Computed values

Task: estimate the HSE06 hybrid DFT result for monoclinic Be₂Ge₂AsP₃ (C2).
Answer: computed smallest direct band-gap energy E_g,dir 1.80 eV

Task: estimate the r2SCAN meta-GGA result for tetragonal ordered Mg₀.₅Zn₀.₅S (P-4m2).
Answer: computed smallest direct band-gap energy E_g,dir 3.23 eV

Q: What does HSE06 hybrid DFT give for trigonal RbGa(SeO₄)₂ (P321)?
A: The computed smallest direct band-gap energy E_g,dir is 4.89 eV and the computed band-gap energy (incl. SOC) is 4.82 eV.

Q: What does HSE06 hybrid DFT give for tetragonal BaSe₂S (P-42₁m)?
A: The computed smallest direct band-gap energy E_g,dir is 2.00 eV.

Q: What does HSE06 hybrid DFT give for Al4V2O9 (P-3c1)?
A: The computed smallest direct band-gap energy E_g,dir is 2.69 eV.

Q: What does HSE06 hybrid DFT give for DyICl2 (C2/m) (remark: 4f levels left out)?
A: The computed smallest direct band-gap energy E_g,dir is 4.63 eV.

Q: What does HSE06 hybrid DFT give for monoclinic LaTaN₃ (P2₁/c)?
A: The computed smallest direct band-gap energy E_g,dir is 1.54 eV.

Q: What does HSEsol give for monoclinic Al₅As₃S₃ (Cm)?
A: The computed smallest direct band-gap energy E_g,dir is 2.32 eV, the computed band-gap energy (incl. SOC) is 2.31 eV, the D_calc is 3.13 g cm⁻³ and the decomposition energy (negative if stable) is 52 meV atom⁻¹.

Q: What does r2SCAN+U give for LiGdCu6O8 (P2/m)?
A: The computed smallest direct band-gap energy E_g,dir is 1.32 eV.

Task: estimate the HSE06 hybrid DFT result for tetragonal Sr₂MgWO₆.
Answer: computed smallest direct band-gap energy E_g,dir 4.50 eV and computed band-gap energy (incl. SOC) 4.47 eV
Experimentally, it has a band gap of 3.6 eV (powder, diffuse reflectance).

Task: estimate the HSE06 hybrid DFT result for monoclinic NaMnF₄ (P2₁/c).
Answer: computed smallest direct band-gap energy E_g,dir 4.20 eV, D_calc 3.24 g cm⁻³ and decomposition energy (negative if stable) -25 meV atom⁻¹

Q: What does HSE06 hybrid DFT give for orthorhombic TaVO₅ (Pnma)?
A: The computed smallest direct band-gap energy E_g,dir is 3.57 eV.